{"compound": "sodium trivanadate", "space_group": "P2_1/m, #11", "method": "PBE+U", "largest single-site spin moment (m_max) [μB]": 0.000}
{"compound": "Ni3SeO6", "space_group": "R3, #146", "system": "(10-10)-plane biaxial strain: +1%, cell clamped out of plane", "method": "PBEsol", "remark": "not the ground state", "largest single-site spin moment (m_max) [μB]": 1.538, "strain-induced change in total energy [meV per atom]": 2.511, "direction-averaged in-plane stress σip (positive for tension) [GPa]": 4.055}
{"compound": "iron", "space_group": "Fm-3m, #225", "method": "PBEsol", "remark": "doubtful", "largest single-site spin moment (m_max) [μB]": 0.446, "observed": "Fe (γ, Fm-3m): ordered moment = 0.7 μB (for Fe, neutron diffraction)"}
{"compound": "FeHfNb2O8", "space_group": "P2, #3", "method": "r2SCAN", "largest single-site spin moment (m_max) [μB]": 3.650}
{"compound": "CaFe3Cr4O12", "space_group": "Im-3", "method": "PBE+U", "largest single-site spin moment (m_max) [μB]": 4.260}
{"compound": "CrGaS2Cl2", "space_group": "Pmm2, #25", "method": "rev-vdW-DF2", "largest single-site spin moment (m_max) [μB]": 2.838}
{"compound": "HfNbTi2O8", "space_group": "Pm, #6", "system": "[100]–[010] shear strain: +2.4%", "method": "RPBE", "largest single-site spin moment (m_max) [μB]": 0.298}
{"compound": "NaMn7O7F", "space_group": "P3m1, #156", "method": "PBE0", "remark": "not the ground state", "largest single-site spin moment (m_max) [μB]": 4.567}
{"compound": "LiEuP", "space_group": "Pnma", "method": "PBE+U", "largest single-site spin moment (m_max) [μB]": 6.730}
{"compound": "MnNi", "space_group": "Amm2, #38", "method": "optB88-vdW", "largest single-site spin moment (m_max) [μB]": 2.313}
{"compound": "cubic Mn7CdO12", "method": "r2SCAN", "largest single-site spin moment (m_max) [μB]": 3.890}
{"compound": "Pd3NiCu2B", "space_group": "Fd-3m, #227", "method": "PBE", "largest single-site spin moment (m_max) [μB]": 0.000}
{"compound": "chromium vanadate", "space_group": "I4_1md, #109", "system": "[100]–[001] shear strain: +2.25%", "method": "LDA", "largest single-site spin moment (m_max) [μB]": 2.605, "observed": "unstrained CrVO4 (Cmcm): ordered moment = 2.1 μB (for Cr, 4.2 K)"}
{"compound": "EuBi2Ta2O9", "space_group": "Aea2, #41", "method": "PBE+U", "largest single-site spin moment (m_max) [μB]": 6.710}
{"compound": "LaFeO3", "space_group": "R3m", "method": "vdW-DF-C09", "largest single-site spin moment (m_max) [μB]": 3.514, "observed": "LaFeO3 (Pnma): ordered moment = 4 μB (for Fe, 290 K, neutron powder diffraction)"}
{"compound": "K3VO3", "space_group": "P2_13, #198", "method": "r2SCAN", "largest single-site spin moment (m_max) [μB]": 0.000}
{"compound": "NaGdSSe", "space_group": "R3m", "system": "-3% biaxial strain in the (0001) plane", "method": "PBEsol", "largest single-site spin moment (m_max) [μB]": 6.776, "strain-induced change in total energy [meV per atom]": 14.93, "direction-averaged in-plane stress σip (positive for tension) [GPa]": -3.371}
{"compound": "PbNi3Hf4O12", "space_group": "Pm, #6", "method": "PBE+U", "largest single-site spin moment (m_max) [μB]": 1.800}
{"compound": "SmBCO (SmBCO)", "system": "ε_biax = -3% in the (001) plane", "method": "HSE06", "largest single-site spin moment (m_max) [μB]": 4.913}
{"compound": "manganese orthosilicate", "space_group": "Fd-3m, #227", "method": "LDA", "remark": "not the ground state", "largest single-site spin moment (m_max) [μB]": 4.230, "observed": "Mn2SiO4 (orthorhombic, Pnma): ordered moment = 5 μB (for Mn, 4.2 K)"}
{"compound": "lithium manganese phosphate", "space_group": "R-3, #148", "method": "PBE", "remark": "not the ground state", "largest single-site spin moment (m_max) [μB]": 4.558, "energy relative to the Pnma phase [meV per atom]": 82.70, "observed": "LiMnPO4 (olivine, Pnma): ordered moment = 5.2 μB (for Mn, neutron diffraction)"}
{"compound": "BaFe2TiO6", "space_group": "R3, #146", "method": "PBEsol", "largest single-site spin moment (m_max) [μB]": 3.621}
{"compound": "NiCrO4", "space_group": "Cmcm", "method": "LDA", "largest single-site spin moment (m_max) [μB]": 1.002}
{"compound": "Cs2CuMn3F12", "space_group": "R-3m, #166", "method": "PBE+U", "largest single-site spin moment (m_max) [μB]": 4.150}